Formula; Space group; Theory; Average volume per atom [A^3/atom]; measured
TaTi3Si3Ge; Pm; PET-OMAD-S (machine-learned potential); 14.9; -
Au; Im-3m; GGA-PBE; 17.9; Au (Fm-3m): volume = 16.88 Å³/atom (293 K, diffraction)